{"compound": "silver tetrathiophosphate", "space_group": "I-42m", "system": "under biaxial strain of -3% in the (001) plane", "method": "DFT-HSE06", "lattice constant a [Å]": 5.520, "unit-cell parameter c [Å]": 11.32, "crystal density [g/cc]": 4.649, "nearest-neighbor distance averaged over all atoms [Å]": 2.237, "distance from phosphorus to the closest atom in its first coordination shell [Å]": 2.046, "longest P–X distance (X = first-shell neighbor) [Å]": 2.046}
{"compound": "Zn2Rh4TiMg", "space_group": "P4/mmm", "system": "P4/mmm atomic arrangement with 100% mixed pairs", "method": "DFT-r2SCAN", "lattice constant a [Å]": 4.268, "unit-cell parameter c [Å]": 6.084, "crystal density [g/cc]": 9.207, "nearest-neighbor distance averaged over all atoms [Å]": 2.613}
{"compound": "Sn3Co2Fe3", "space_group": "R3m", "system": "at p = 3 GPa", "method": "DFT-PBEsol", "lattice constant a [Å]": 4.210, "unit-cell parameter c [Å]": 21.22, "crystal density [g/cc]": 9.812, "nearest-neighbor distance averaged over all atoms [Å]": 2.549, "average distance from the Sn site to its first coordination shell [Å]": 2.689}
{"compound": "RuO2", "space_group": "P42/mnm", "system": "-0.5% biaxial strain in the (110) plane", "method": "DFT-r2SCAN", "lattice constant a [Å]": 4.478, "unit-cell parameter c [Å]": 3.097, "crystal density [g/cc]": 7.117, "nearest-neighbor distance averaged over all atoms [Å]": 1.932, "distance from ruthenium to the closest atom in its first coordination shell [Å]": 1.925, "longest Ru–X distance (X = first-shell neighbor) [Å]": 1.984, "measured": "unstrained RuO2 (C4 (rutile) type, P42/mnm): a = 4.52, c = 3.12 Å; unstrained RuO2 (P42/mnm): density = 7.05 g/cm³"}
{"compound": "Ir2MnLa2", "space_group": "C2/m", "method": "DFT-PBEsol", "lattice constant a [Å]": 7.075, "b lattice parameter [Å]": 8.807, "unit-cell parameter c [Å]": 4.191, "crystal density [g/cc]": 11.28, "nearest-neighbor distance averaged over all atoms [Å]": 2.730, "β (conventional cell) [degrees]": 126.1}
{"compound": "NiCoFe2B4", "space_group": "Amm2", "system": "under biaxial strain of -0.5% in the (010) plane", "method": "DFT-PBEsol", "lattice constant a [Å]": 5.983, "b lattice parameter [Å]": 2.846, "unit-cell parameter c [Å]": 7.191, "crystal density [g/cc]": 7.393, "nearest-neighbor distance averaged over all atoms [Å]": 1.943, "distance from boron to the closest atom in its first coordination shell [Å]": 1.814}
{"compound": "GaAs5", "space_group": "Cc", "system": "at p = 6 GPa", "method": "rev-vdW-DF2", "lattice constant a [Å]": 8.424, "b lattice parameter [Å]": 10.86, "unit-cell parameter c [Å]": 5.338, "crystal density [g/cc]": 6.390, "nearest-neighbor distance averaged over all atoms [Å]": 2.522}
{"compound": "CsKIn2Pb2", "space_group": "P4mm", "method": "DFT-r2SCAN", "lattice constant a [Å]": 4.994, "unit-cell parameter c [Å]": 9.270, "crystal density [g/cc]": 5.862, "nearest-neighbor distance averaged over all atoms [Å]": 3.318}
{"compound": "La2Te2S", "space_group": "R-3m", "system": "-3% biaxial strain in the (0001) plane", "method": "HSE06+D3", "lattice constant a [Å]": 4.336, "unit-cell parameter c [Å]": 31.55, "crystal density [g/cc]": 5.479, "nearest-neighbor distance averaged over all atoms [Å]": 3.070, "distance from lanthanum to the closest atom in its first coordination shell [Å]": 3.064, "longest La–X distance (X = first-shell neighbor) [Å]": 3.096}
{"compound": "NiAg2CuSn2", "space_group": "Immm", "method": "DFT-PBEsol", "lattice constant a [Å]": 3.955, "b lattice parameter [Å]": 4.180, "unit-cell parameter c [Å]": 12.62, "crystal density [g/cc]": 9.161, "nearest-neighbor distance averaged over all atoms [Å]": 2.647}
{"compound": "GeSi7C2", "space_group": "Imm2", "system": "at p = 6 GPa", "method": "DFT-PBEsol", "lattice constant a [Å]": 2.925, "b lattice parameter [Å]": 20.28, "unit-cell parameter c [Å]": 4.611, "crystal density [g/cc]": 3.561, "nearest-neighbor distance averaged over all atoms [Å]": 2.070, "distance from carbon to the closest atom in its first coordination shell [Å]": 1.838}
{"compound": "pentatungsten trisilicide", "space_group": "I4/mcm", "system": "at p = 12 GPa", "method": "DFT-r2SCAN", "lattice constant a [Å]": 9.510, "unit-cell parameter c [Å]": 4.862, "crystal density [g/cc]": 15.16, "nearest-neighbor distance averaged over all atoms [Å]": 2.477, "distance from tungsten to the closest atom in its first coordination shell [Å]": 2.431, "longest W–X distance (X = first-shell neighbor) [Å]": 3.172, "measured": "W5Si3 (I4/mcm) at ambient pressure: density = 14.5 g/cm³; W5Si3 (W5Si3 type, I4/mcm) at ambient pressure: a = 9.605, c = 4.964 Å"}
{"compound": "WZnSe4", "space_group": "P2/c", "method": "DFT-PBEsol", "lattice constant a [Å]": 5.641, "b lattice parameter [Å]": 7.531, "unit-cell parameter c [Å]": 6.174, "crystal density [g/cc]": 7.155, "nearest-neighbor distance averaged over all atoms [Å]": 2.434, "β (conventional cell) [degrees]": 90.65}
{"compound": "AlGa3In4As8", "space_group": "P-4m2", "method": "DFT-HSE06", "lattice constant a [Å]": 4.162, "unit-cell parameter c [Å]": 23.66, "crystal density [g/cc]": 5.245, "nearest-neighbor distance averaged over all atoms [Å]": 2.521, "distance from indium to the closest atom in its first coordination shell [Å]": 2.620, "longest In–X distance (X = first-shell neighbor) [Å]": 2.623}
{"compound": "C4HN5", "space_group": "P2_1/c", "system": "at p = 2 GPa", "method": "r2SCAN+D3(BJ)", "lattice constant a [Å]": 5.872, "b lattice parameter [Å]": 10.17, "unit-cell parameter c [Å]": 7.413, "crystal density [g/cc]": 1.789, "nearest-neighbor distance averaged over all atoms [Å]": 1.195, "distance from carbon to the closest atom in its first coordination shell [Å]": 1.153, "measured": "C4HN5 (P21/c): a = 6.016, b = 11.217, c = 7.562 Å (single crystal, 200 K, single-crystal X-ray diffraction, on the paper's own axes)"}
{"compound": "LiCu2Au", "space_group": "I-4m2", "system": "under biaxial strain of +0.8% in the (110) plane", "method": "DFT-r2SCAN", "lattice constant a [Å]": 3.755, "unit-cell parameter c [Å]": 7.531, "crystal density [g/cc]": 10.35, "nearest-neighbor distance averaged over all atoms [Å]": 2.637, "distance from gold to the closest atom in its first coordination shell [Å]": 2.637, "longest Au–X distance (X = first-shell neighbor) [Å]": 2.674}
{"compound": "C6H10Cl4N4Pt", "space_group": "P-1", "system": "at 0.5 GPa", "method": "HSE06+D3", "lattice constant a [Å]": 7.004, "b lattice parameter [Å]": 7.064, "unit-cell parameter c [Å]": 7.205, "crystal density [g/cc]": 2.564, "nearest-neighbor distance averaged over all atoms [Å]": 1.273, "distance from chlorine to the closest atom in its first coordination shell [Å]": 2.073, "measured": "C6H10Cl4N4Pt (P-1): a = 7.022 Å (293 K, powder X-ray diffraction, on the paper's own axes)"}
{"compound": "Si7C", "space_group": "Pm", "system": "under biaxial strain of +2% in the (100) plane", "method": "DFT-r2SCAN", "lattice constant a [Å]": 6.004, "b lattice parameter [Å]": 3.694, "unit-cell parameter c [Å]": 6.459, "crystal density [g/cc]": 2.418, "nearest-neighbor distance averaged over all atoms [Å]": 2.156, "distance from silicon to the closest atom in its first coordination shell [Å]": 1.949}
{"compound": "ZrTiVN3", "space_group": "P3m1", "system": "-4.5% biaxial strain in the (11-20) plane", "method": "DFT-r2SCAN", "lattice constant a [Å]": 3.000, "unit-cell parameter c [Å]": 7.085, "crystal density [g/cc]": 6.695, "nearest-neighbor distance averaged over all atoms [Å]": 2.038, "distance from zirconium to the closest atom in its first coordination shell [Å]": 2.144, "longest Zr–X distance (X = first-shell neighbor) [Å]": 2.245}
{"compound": "Sn3TaS8", "space_group": "P-3m1", "system": "under biaxial strain of -0.5% in the (0001) plane", "method": "r2SCAN+D3(BJ)", "lattice constant a [Å]": 3.569, "unit-cell parameter c [Å]": 23.81, "crystal density [g/cc]": 5.018, "nearest-neighbor distance averaged over all atoms [Å]": 2.535, "distance from tantalum to the closest atom in its first coordination shell [Å]": 2.507, "longest Ta–X distance (X = first-shell neighbor) [Å]": 2.507}
{"compound": "CuRhCa3", "space_group": "P2_1/m", "method": "DFT-r2SCAN", "lattice constant a [Å]": 7.754, "b lattice parameter [Å]": 4.256, "unit-cell parameter c [Å]": 8.147, "crystal density [g/cc]": 3.856, "nearest-neighbor distance averaged over all atoms [Å]": 2.828, "β (conventional cell) [degrees]": 113.3}
{"compound": "CH3F", "space_group": "P2_1/c", "method": "rVV10", "lattice constant a [Å]": 3.858, "b lattice parameter [Å]": 7.443, "unit-cell parameter c [Å]": 6.656, "crystal density [g/cc]": 1.287, "nearest-neighbor distance averaged over all atoms [Å]": 1.162, "β (conventional cell) [degrees]": 113.2}
{"compound": "InGa5Te3Se3", "space_group": "Cm", "system": "+0.5% biaxial strain in the (001) plane", "method": "r2SCAN+D3(BJ)", "lattice constant a [Å]": 17.23, "b lattice parameter [Å]": 3.989, "unit-cell parameter c [Å]": 10.42, "crystal density [g/cc]": 5.192, "nearest-neighbor distance averaged over all atoms [Å]": 2.513, "distance from tellurium to the closest atom in its first coordination shell [Å]": 2.633}
{"compound": "zirconium(IV) molybdate", "space_group": "P-3m1", "system": "[11-20] axis strained uniaxially by -2%", "method": "rev-vdW-DF2", "lattice constant a [Å]": 5.920, "unit-cell parameter c [Å]": 5.926, "crystal density [g/cc]": 3.847, "nearest-neighbor distance averaged over all atoms [Å]": 1.793, "distance from molybdenum to the closest atom in its first coordination shell [Å]": 1.716, "longest Mo–X distance (X = first-shell neighbor) [Å]": 1.799, "measured": "unstrained ZrMo2O8 (phase not stated): density = 3.9 g/cm³"}